1. alpha-bismuth selenide, isolated sheet, 2-layer: r2SCAN+rVV10 calculated lowest direct bandgap 0.732 eV [experiment: Bi2Se3 (tetradymite-type, 6 quintuple layers, R-3m): optical gap 0.5 eV (few layers, film, 6 layers, optical absorption)]
2. rhombohedral bismuth triiodide (R-3, rhombohedral), isolated sheet, 1L: PBE+D3(BJ) electron effective mass 0.37 m0
3. brucite-type H2MnO2, isolated sheet, 2-layer: HSE06 (remark: not the ground state) total magnetic moment per atom 1.00 μ_B/atom
4. ordered Sb2Se0.5S2.5 (Cm, monoclinic), isolated sheet, 3-layer: PBE0@PBE calculated band gap 0.94 eV
5. HfZrSi2O8 (Pm): PBE unit-cell edge length a 5.436 Å, length of lattice vector b 3.634 Å, length of lattice vector c 6.891 Å, density 5.661 g/cm^3, average nearest-neighbour interatomic distance 1.747 Å, lattice parameter β (conventional cell) 102.0 degrees
6. ordered Ta0.5Nb0.5MoC (P3m1, trigonal), substitutional N impurity at the C site (N_C) (next to 6 Mo), doped with 25% nitrogen: LDA DOS near E_F (about ±0.4 eV) 0.480 states/eV per atom
7. ordered HgAl0.5In1.5Se4 (C2, monoclinic): PBE+D3 electron effective mass 0.10 m0
8. (0001)-oriented TaNb2Ru9 surface (P-3m1, trigonal), slab thickness = 20.0 Å: PBEsol DOS near E_F (about ±0.2 eV) 1.086 states/eV per atom
9. Fe6PtPd (P4/mmm, tetragonal), substitutional Ru impurity at the Fe site (Ru_Fe) (next to 8 Fe and 4 Pt), doped with 8.33% ruthenium: PBEsol DOS near E_F (about ±0.4 eV) 1.187 states/eV per atom, spin polarization near the Fermi level -26.18 %, total spin magnetic moment of the cell 29.12 Bohr magnetons, largest local spin magnetic moment μ_spin 2.682 Bohr magnetons
10. (010)-oriented ordered AlP0.5As0.25Sb0.25 surface (Cm, monoclinic), slab thickness = 8.1 Å: PBE average nearest-neighbour interatomic distance 2.411 Å, film thickness t from the outermost nuclear positions 7.223 Å, smallest interatomic separation 2.342 Å
11. dhcp aluminum, substitutional B atom (B_Al) (site 2 of 2), substitution level 1/36: PBE+rVV10L (remark: doubtful: it includes the strain energy of another functional's geometry) ΔE_sub 2.04 eV
12. barium titanate (C222_1, orthorhombic), neutral vacant O site (Va_O) (site 4 of 5), 30-atom host supercell: PBEsol (remark: doubtful: the moment doesn't fit the electron count, so bands are partly filled on this k-mesh) total spin magnetic moment of the cell 0.877 Bohr magnetons, largest local spin magnetic moment μ_spin 0.123 Bohr magnetons
13. Ge5Si7 (Cm, monoclinic), neutral vacant Si site (Va_Si) (site 6 of 7), 36-atom host supercell: PBEsol average outward movement of the atoms coordinating the defect site -0.254 Å, maximum host-atom displacement 0.388 Å
14. (110)-oriented bcc molybdenum surface, slab thickness = 6.6 Å: optB88-vdW (remark: doubtful: it includes the strain energy of another functional's geometry) surface energy γ 3.08 J m⁻² [experiment: Mo (Im-3m): mean surface energy 1.96 J/m² (solid at melting point)]
15. Ti4Al2CN (P-3m1), (10-10) surface, 7.8 Å film: PBEsol surface energy γ 2.77 J m⁻²
16. Pb7S5Te2 (P-1, triclinic): PBE calculated maximum gap around the Fermi energy 0.301 eV, calculated ε(lowest unoccupied) − ε(highest occupied) 0.301 eV
17. (111)-oriented indium surface (Im-3m, cubic), slab thickness = 5.5 Å: PBE+D3(BJ) calculated band gap 0.00 eV [experiment: bulk In (I4/mmm): band gap 0 eV (a metal, no gap)]
18. ordered ZnSe0.5Te0.25S0.25 (I-42m, tetragonal): r²SCAN unit-cell edge length a 5.710 Å, length of lattice vector c 11.39 Å, density 5.177 g/cm^3, average nearest-neighbour interatomic distance 2.413 Å, smallest interatomic separation 2.351 Å
19. La, (10-10) film, about 10 Å thick: r2SCAN+rVV10 work function Φ 3.17 eV
20. Sn4Ge3 (C2/m): PBEsol DOS near E_F (about ±0.2 eV) 0.451 states/eV per atom
21. (001)-oriented CdBiS2Cl surface (Pnma, orthorhombic), slab thickness = 12.5 Å: PBEsol ionisation energy 5.12 eV
22. Ba3SrSi8 (R32), Zn substituting for Si (site 2 of 2), 1 in 16: PBE (remark: doubtful: it includes the strain energy of another functional's geometry) ΔE_sub 0.08 eV
23. InGa3Al2P6 (P3m1, trigonal), substitutional Si impurity at the Ga site (Si_Ga) (site 2 of 3), doped with 16.7% silicon: r²SCAN (remark: doubtful) total spin magnetic moment of the cell 0.116 Bohr magnetons, largest local spin magnetic moment μ_spin 0.018 Bohr magnetons
24. Ag2Cu3Se4 (P-43m, cubic), substitutional Mg impurity at the Ag site (Mg_Ag) (site 1 of 2), substitution level 1/8: PBEsol ΔE_sub -2.39 eV